Calculated properties

GeNZr3 [Cmcm]
functional: DFT-r2SCAN
formation energy: -1.3 eV per atom

YBiAl2O6 [Pmn21]
functional: DFT-r2SCAN
density: 7.07 g/cm³
energy above competing phases: 53 meV/atom
cohesive energy: 6.00 eV/atom

Mg5O6Zn [C2/m], (10-1)-oriented surface
functional: DFT-r2SCAN
ionization potential: 5.0 eV

MnFeAs [F-43m]
functional: DFT-r2SCAN
volume: 15 Å³ per atom
experimental value: MnFeAs (P4/nmm): volume = 14.00 Å³/atom (diffraction)

CaCN2 [R-3m]
functional: DFT-r2SCAN
density: 2.30 g/cm³
energy above competing phases: -453 meV/atom
cohesive energy: 5.84 eV/atom
experimental value: density = 2.29 g/cm³ (hexagonal, 298 K)

InPaPt2 [Pnma]
functional: DFT-r2SCAN
volume: 21 Å³ per atom

Bi4PbTe12Y3 [R3m]
functional: r2SCAN+rVV10
density: 6.83 g/cm³
energy above competing phases: 50 meV/atom
cohesive energy: 3.59 eV/atom
states at Fermi level: 0.37 per eV per atom

Ba3La2O12Si3 [Ia-3d]
functional: DFT-r2SCAN
formation energy: -3.3 eV per atom

Os4Tl3Zr6 [I4/mmm]
functional: DFT-r2SCAN
remark: the magnetic order is undecided
largest atomic moment: 0.08 μB
magnetisation: 0.01 T
size of the spin polarisation at Fermi level: 4 %
lead of parallel spins over the best other order: 1 meV per magnetic atom

Cu2Ga2GeSiS8 [C2]
functional: DFT-HSE06
calculated least direct gap: 2.25 eV
calculated band gap with spin-orbit coupling: 2.24 eV
density: 3.68 g/cm³
energy above competing phases: 42 meV/atom

BaPbTe2 [R-3m], (10-11)-oriented surface
functional: DFT-r2SCAN
surface energy: 0.3 J/m²

Ba8O87P16PoTa16 [C2]
functional: DFT-r2SCAN
density: 5.58 g/cm³
energy above competing phases: 41 meV/atom
cohesive energy: 6.39 eV/atom

As32Si8Sn7TiZn16 [P-4]
functional: r2SCANh
net magnetic moment: 0.0 μB per atom

phenacite-type dilithium molybdate, point defect H_i
functional: the study of a defect (r2SCAN, against HSE06's band edges)
defect's formation energy in mid-gap, under the growth that favours it: 0.69 eV

Al12O17 [Cm]
functional: DFT-r2SCAN
energy above competing phases: 115 meV/atom

AlFeOsV [F-43m]
functional: DFT-r2SCAN
formation energy: -0.4 eV per atom

NiPd3Si4 [Pm], neutral point defect V_Pd, under palladium-rich conditions
functional: DFT-r2SCAN
formation energy: 2.0 eV

CaKSrTe4Y [P2/m]
functional: DFT-HSE06
calculated least direct gap: 2.16 eV
calculated band gap with spin-orbit coupling: 1.86 eV

niobium(V) oxide [C2/c]
functional: DFT-r2SCAN
density: 4.51 g/cm³
energy above competing phases: 6 meV/atom
cohesive energy: 6.75 eV/atom
experimental value: density = 5.29 g/cm³ (B, X-ray); Nb2O5 (phase not stated): cohesive energy = 6.79 eV per atom

CoScTe [F-43m]
functional: rev-vdW-DF2
formation energy: -0.8 eV per atom

GeNaS2 [P2/m]
functional: DFT-HSE06
volume: 24 Å³ per atom

CdZnSeS [I212121]
functional: r2SCAN+rVV10
bulk modulus: 66 GPa

sodium dimolybdate [Cmce], neutral point defect V_O
functional: DFT-r2SCAN
change of the net moment by a vacancy: 0.00 μB

Ba2RhH6 [I4/mmm], (110) surface
functional: DFT-r2SCAN
surface energy: 0.4 J/m²